Calculated properties

DFT-r2SCAN predicts that the lanthanum gold carbide La$_{4}$AuC (C2/c) has a computed band gap of 0.00 eV. r2SCAN+rVV10 shifted to the HSE06 gap predicts that RbK2TlI4 (No. 10) has a refractive index at 589 nm (nearly perpendicular to the bc plane) of 1.92, a refractive index at 589 nm (along b) of 1.93 and a refractive index at 589 nm (at 7° from c) of 1.93. r2SCAN+rVV10 gives Y8PtGe3Te4 (R-3m) an electrons per atom (filled shells, Ge 4p) of 3.3, a band centre from the Fermi level (filled shells, Ge 4p) of -1.67 eV, an electrons per atom (filled shells, Te 5s) of 1.7, a band centre from the Fermi level (filled shells, Te 5s) of -12.08 eV, an electrons per atom (filled shells, Te 5p) of 4.6 and a band centre from the Fermi level (filled shells, Te 5p) of -3.71 eV. DFT-r2SCAN gives Zr$_{3}$C$_{2}$Sb (P6$_{3}$/mmc) an elastic constant (C11) of 255 GPa, an elastic constant (C12) of 118 GPa, an elastic constant (C13) of 108 GPa, an elastic constant (C33) of 280 GPa and an elastic constant (C44) of 111 GPa. DFT-r2SCAN gives NiCuSn$_{2}$ intermetallic (P2$_{1}$/m) a field gradient Vzz (Ni) of 2.11 ×10²¹ V/m², a field gradient's asymmetry (Ni) of 0.86, a quadrupole coupling size (Ni) of 8.26 MHz, a highest NQR line (Ni) of 4.61 MHz, a field gradient Vzz (Cu) of 3.97 ×10²¹ V/m² and a field gradient's asymmetry (Cu) of 0.50. r2SCAN+rVV10 predicts that AgInAs$_{2}$Se$_{6}$ (P-31c) has a formation energy of -0.20 eV per atom. r2SCAN+rVV10 gives the titanium iridium sulfide TiIrS$_{4}$ (P2/m) an elastic constant (C46) of 6.3 GPa. DFT-r2SCAN predicts that Ba$_{2}$Sr$_{2}$Pt$_{3}$ intermetallic (C2/m) has a field gradient Vzz (Ba) of -2.27 ×10²¹ V/m², a field gradient's asymmetry (Ba) of 0.91, a quadrupole coupling size (Ba) of 12.9 MHz, a highest NQR line (Ba) of 7.31 MHz, a field gradient Vzz (Sr) of 2.43 ×10²¹ V/m² and a field gradient's asymmetry (Sr) of 0.35. DFT-r2SCAN gives L12 Fe$_{3}$Ge an elastic constant (C11) of 224 GPa, an elastic constant (C12) of 143 GPa and an elastic constant (C44) of 112 GPa. DFT-HSE06 gives BaTeO$_{3}$ (P2$_{1}$) a computed least direct gap of 5.09 eV, a computed band gap with spin-orbit coupling of 4.95 eV and a computed least direct gap with spin-orbit coupling of 5.06 eV. Experimentally, BaTeO3 (P21/m) has a smallest direct gap of 3.8 eV (powder, diffuse reflectance) and an optical gap of 3.8 eV (from a Tauc plot for direct transitions, at an unstated temperature, by diffuse reflectance, on a powder). DFT-r2SCAN gives CaPd$_{4}$ intermetallic (Imma) a resistivity times mean free path along worst axis of 22.2 ×10⁻¹⁶ Ω m². r2SCAN+U predicts that the neodymium vanadium oxide Nd$_{5}$V$_{2}$O$_{12}$ (P-1) (remark: 4f levels left out) has a computed least direct gap of 0.98 eV.